Calculated properties

With hybrid DFT (HSE06), we obtain for TiRuTe (F-43m) a calculated Eg (direct) of 1.96 eV.
With r2SCAN+U, we obtain for CuVO₃ (P1̄) a calculated Eg (direct) of 0.62 eV.
With hybrid DFT (HSE06), we obtain for Mg₇Zn₃Ni₅O₁₅ (P1) a calculated Eg (direct) of 4.72 eV, a calculated density of 5.36 g/cm3 and an E_hull (compound itself excluded from the hull) of 29 meV per atom.
Calculations on potassium metaantimonate (R3̄) with hybrid DFT (HSE06) yield a calculated Eg (direct) of 4.56 eV and a calculated Eg (with SOC) of 4.38 eV.
With DFT (r2SCAN), we obtain for CuSc₃O₆ (Ia3̄) a calculated Eg (direct) of 1.24 eV.
With hybrid DFT (HSE06), we obtain for Ba₂GeSi₇O₁₈ (P1) a calculated Eg (direct) of 6.38 eV.
Calculations on NaLa₂Zr₂Ta₃S₁₀ (Cm) with hybrid DFT (HSE06) yield a calculated Eg (direct) of 0.85 eV.
With hybrid DFT (HSE06), we obtain for Al₂GeO₅ (Pnma) a calculated Eg (direct) of 5.79 eV.
Calculations on Cu₃Ga₃Si₅P₈S₄ (C2) with hybrid DFT (HSE06) yield a calculated Eg (direct) of 2.03 eV, a calculated density of 3.50 g/cm3 and an E_hull (compound itself excluded from the hull) of 15 meV per atom.
With hybrid DFT (HSE06), we obtain for strontium metavanadate (Pbcn) a calculated Eg (direct) of 3.53 eV and a calculated Eg (with SOC) of 3.42 eV.
Calculations on Ge₃Te₂O₁₂ (P2₁/c) with hybrid DFT (HSE06) yield a calculated Eg (direct) of 4.09 eV, a calculated Eg (with SOC) of 4.06 eV, a calculated density of 4.78 g/cm3 and an E_hull (compound itself excluded from the hull) of 23 meV per atom.
As measured, Ta2O5 (Amm2) has a band gap of 4.0 eV (powder, diffuse reflectance). As measured, Ta2O5 (orthorhombic) has a density of 8.02 g/cm³ (theoretical density). With hybrid DFT (HSE06), we obtain for tantalum(V) oxide (I4/mmm) (spin polarisation off) a calculated Eg (direct) of 3.24 eV and a calculated density of 7.42 g/cm3.
Calculations on AgIn₃P₂Te₂ (P4̄m2) with hybrid DFT (HSE06) yield a calculated Eg (direct) of 0.73 eV.
Calculations on yttrium diselenide (Immm) with hybrid DFT (HSE06) yield a calculated Eg (direct) of 1.59 eV and a calculated Eg (with SOC) of 1.04 eV.
With hybrid DFT (HSE06), we obtain for ordered Ba₀.₂Ca₀.₈S (I4/mmm) a calculated Eg (direct) of 3.17 eV and a calculated Eg (with SOC) of 3.04 eV.
Calculations on K₄SnSe₄ (P4̄3n) with hybrid DFT (HSE06) yield a calculated Eg (direct) of 3.13 eV and a calculated Eg (with SOC) of 3.01 eV.